DFT results

According to r²SCAN+rVV10, zinc-blende CdS (F-43m) has a volume of 25.0 Å³/atom. In experiments on it, the volume is 24.81 Å³/atom (diffraction). At the DFT (r2SCAN) level, KNaCdO2 (C2/c, No. 15) shows a volume of 17.1 Å³/atom. According to hybrid DFT (HSE06), Na3YZnS4 (R3m, No. 160) has a calculated band gap of 2.87 eV. At the hybrid DFT (HSE06) level, NaLi2AlF6 (Pc, No. 7) shows a calculated least direct gap of 10.52 eV.